DFT results

With PBE, we obtain for trigonal BaB₂O₃F₂ [P31m] a net moment of 0.00 μB per atom.
With PBE, we obtain for BaCaP2S6 [Pc] a net moment of 0.00 μB per atom.
Calculations on monoclinic VOF [Cm] with r2SCAN+U yield a net moment of 0.67 μB per atom.
Calculations on tetragonal NiCs₃O₄ [I4̄2m] with r2SCAN+rVV10 yield a net moment of 0.00 μB per atom.
Calculations on monoclinic IrSCl [P2₁/m] with r2SCAN+rVV10 yield a net moment of 0.00 μB per atom.
With r²SCAN, we obtain for rhombohedral NbRbF₆ [R3̄] a net moment of 0.00 μB per atom.
Calculations on OsI2F4 [C2/m] with r²SCAN yield a net moment of 0.29 μB per atom.
Calculations on rhombohedral BiBO₃ [R3c] with HSE06 yield a net moment of 0.00 μB per atom.
Calculations on Ba2CaWO6 [Fm-3m] with PBE0 yield a net moment of 0.00 μB per atom.
Calculations on cubic Pd₃MgH [Pm3̄m] with r²SCAN yield a net moment of 0.00 μB per atom.
With r2SCAN+rVV10, we obtain for hexagonal CrCl₃ [P6₃/mcm] a net moment of 0.00 μB per atom. In the lab, CrCl3 (R-3) shows a saturation moment per atom of 0.72 μB (in a saturating field, magnetometry).
Calculations on FeGa3 [P42/mnm] with PBE yield a net moment of 0.00 μB per atom.